{"compound": "OsO4", "space_group": "No. 15", "method": "PBEsol", "cell volume per atom [Å³/atom]": 18.1, "measured": "OsO4 (C2): volume 16.43 Å³/atom (diffraction)"}
{"compound": "KEuGeS4", "space_group": "No. 4", "method": "BEEF-vdW", "remark": "without LO-TO splitting", "highest optical phonon frequency at Γ [1/cm]": 383}
{"compound": "antifluorite Na2S", "space_group": "No. 225", "method": "RPBE", "unit-cell parameter a [Å]": 6.676, "measured": "a = 6.53 Å (fluorite, X-ray diffraction)"}
{"compound": "WOF4", "space_group": "No. 2", "method": "optB86b-vdW", "ΔHf [eV per atom]": -2.67, "measured": "WOF4 (monoclinic, C2/m): formation enthalpy -1445 kJ/mol"}
{"compound": "TiFe", "space_group": "Pm-3m", "method": "BEEF-vdW", "unit-cell parameter a [Å]": 2.959, "measured": "a = 2.976 Å (diffraction)"}
{"compound": "BaMnF4", "space_group": "No. 36", "method": "MS2", "unit-cell parameter a [Å]": 4.237, "lattice constant b [Å]": 15.111, "c-axis length [Å]": 5.963, "measured": "a = 4.219, b = 15.098, c = 6.001 Å (245 K, diffraction, on the paper's own axes)"}
{"compound": "orthorhombic AgNbO3", "space_group": "No. 57", "method": "rVV10", "ΔHf [eV per atom]": -2.05}
{"compound": "Ti2InC", "space_group": "No. 194", "system": "based on the r2SCAN crystal structure", "method": "RPA", "bulk modulus K [GPa]": 134, "measured": "bulk modulus 148 GPa (211 MAX phase, hexagonal, powder, 300 K, high-pressure synchrotron XRD in DAC)"}
{"compound": "Eu", "space_group": "No. 229", "method": "PBE0", "cell volume per atom [Å³/atom]": 49.5}
{"compound": "rutile ZnF2", "space_group": "No. 136", "system": "based on the r2SCAN crystal structure", "method": "AFQMC", "remark": "in a supercell of 12 atoms, carried to the infinite crystal by the RPA", "cell volume per atom [Å³/atom]": 11.6, "measured": "volume 11.56 Å³/atom (diffraction)"}
{"compound": "Yb2Ni12P7", "space_group": "No. 174", "method": "PBEsol", "longitudinal sound velocity [km/s]": 5.81, "transverse acoustic velocity [km/s]": 2.92, "ΘD [K]": 427}
{"compound": "NaCl-type ThN", "method": "rev-vdW-DF2", "unit-cell parameter a [Å]": 5.157, "measured": "a = 5.159 Å (fcc)"}
{"compound": "IrSn2", "space_group": "Fm-3m", "method": "optB86b-vdW", "ΔHf [eV per atom]": -0.26}
{"compound": "jamesonite Pb4FeSb6S14", "method": "MS2", "magnetization M [μB/atom]": 0.00}
{"compound": "CdCl2-type NiCl2", "method": "PBEsol+U", "remark": "on the crystal relaxed again in that", "high-frequency dielectric constant ε∞": 3.41}
{"compound": "Os2Si3", "space_group": "No. 60", "method": "revTPSS", "computed minimum vertical gap between the valence and conduction bands [eV]": 0.88, "measured": "band gap 2.3 eV (Ru2Si3 type, orthorhombic, 300 K, direct)"}